| Crystal | Symmetry | Method | Computed band-gap energy [eV] | experimental value |
|---|---|---|---|---|
| monoclinic ZrO2 | P21/c | an optimally tuned hybrid with spin-orbit coupling | 5.73 | band gap = 5.5 eV |
| Ag5Al4 | P-1 | r2SCAN meta-GGA | 0.00 | - |
| MgGeTeO6 | P-31c | DD-r²SCANH with spin-orbit coupling | 6.51 | - |
| Mg2Si5N8 | Pmn21 | HSE06 hybrid DFT | 3.08 | - |
| GaS | R3m | HSE06+D3 | 2.18 | GaS (3-layer polytype, R3m): band gap = 2.53 eV (nanostructure, optical) |
| MgZnSi2P4 | I-4 | HSE06 hybrid DFT | 2.01 | - |
| Zr6Co7Al16 | Fm-3m | r2SCAN meta-GGA | 0.00 | - |
| bromellite (BeO) | - | DD-r²SCANH | 11.73 | band gap = 10.6 eV (wurtzite) |
| Sc2GeO2 | I4/mmm | r²SCAN+rVV10 | 0.00 | - |
| In2AlSb3 | I-4m2 | HSE06 hybrid DFT | 0.94 | - |
| Sr6ScAl(BO3)6 | R-3 | HSE06 hybrid DFT | 6.89 | - |
| Ta5Ga2Si | I4/mcm | revTPSS | 0.00 | - |
| ordered Mg0.25Cd0.75S | P-4m2 | DD-r²SCANH with spin-orbit coupling | 3.17 | - |
| SbAsS3 | P21/c | an optimally tuned hybrid with spin-orbit coupling | 2.61 | SbAsS3 (amorphous): optical gap = 1.93 eV (film, 298 K, indirect allowed Tauc fit, as-prepared, optical transmission) |
| Sc15RhMo8O48 | Fmm2 | HSE06 hybrid DFT | 2.38 | - |
| alpha-BiTaO4 | - | HSE06 hybrid DFT | 4.54 | BiTaO4 (phase not stated): band gap = 2.6 eV |
| MgIn2N2 | R-3m | HSE06 hybrid DFT | 1.11 | - |
| Zn4Ti5GeO16 | Cm | evGW0 | 4.66 | - |
| Ni2Ir | Cmcm | r²SCAN+rVV10 | 0.00 | - |
| CaBi6O4(PO4)4 | P-1 | HSE06 hybrid DFT | 4.94 | - |
| CaSn3S4 | Pm | DD-RSH-CAM with spin-orbit coupling | 0.58 | - |
| Bi4GeS7 | P-3m1 | HSE06+D3 | 1.06 | - |
| AgMg2GaS4 | I-42m | HSE06 hybrid DFT | 3.27 | - |
| Mg5O(OH)8 | P-3m1 | HSE06 hybrid DFT | 5.83 | - |